At the MACE-MPA-0 (machine-learned potential) level, ordered BaNb0.5Ta0.5O3 (P4/mmm) shows an elastic stiffness constant C44 of 61.32 GPa, a νH of 0.299, an isotropic aggregate VP of 5.880 km/s, a speed of sound (shear waves, polycrystal) of 3.149 km/s and a ΘD (elastic) of 432.1 K.
According to PBE, BiMn (P6_3/mmc) ((11-20) biaxial strain, ε∥ = -2.25%, ε⊥ = 0) (remark: doubtful) has an energy relative to the unstrained structure of 8.566 meV atom⁻¹ and a half-trace of the in-plane stress tensor (compression negative) of -2.856 GPa.
At the rev-vdW-DF2 level, Sn2Si3C4Ge (P3m1) (-0.75% biaxial strain in the (0001) plane) shows a theoretical band gap of 0.00 eV.
According to rigid-ion Morse (force field), O4SiTi (I-4) has a wavenumber of the lowest-lying optical phonon at the Brillouin zone centre (negative if imaginary) of 79.97 cm-1.
At the PBEsol level, 2H-CSi shows a theoretical band gap of 2.12 eV. Measurements on CSi (P63mc) find a band gap of 3.3 eV (2H).
According to MACE-MPA-0 (machine-learned potential), HgO3Zn2 (C2) has a wavenumber of the lowest-lying optical phonon at the Brillouin zone centre (negative if imaginary) of 46.88 cm-1.
According to LAK, MoSe2Te2Ti (P-6m2) has a theoretical band gap of 0.00 eV.
According to LDA, ScIn2GaO6 (R3) (remark: doubtful) has a direction-averaged hole mass mh (harmonic mean) of 1.998 m_e.
At the PBE+D3(BJ) level, ordered WS0.25Se1.75 (Pm) (ε_biax = +0.5% in the (001) plane) shows a d_max from W to its first coordination shell of 2.547 Å and a lattice strain perpendicular to the (001) planes of -0.193 %.
At the vdW-DF-cx level, 2H-S2Ta shows a DOS near EF (about ±0.2 eV) of 0.745 states/eV per atom.
At the r2SCAN level, Pd (Fm-3m) shows an atomic volume of 15.0 Å³/atom. In the lab, Pd (Fm-3m) shows a volume of 14.75 Å³/atom (diffraction).
According to LDA, w-BN (P63mc) has an atomic volume of 5.8 Å³/atom. Measurements on BN (F-43m) find a volume of 5.91 Å³/atom (diffraction).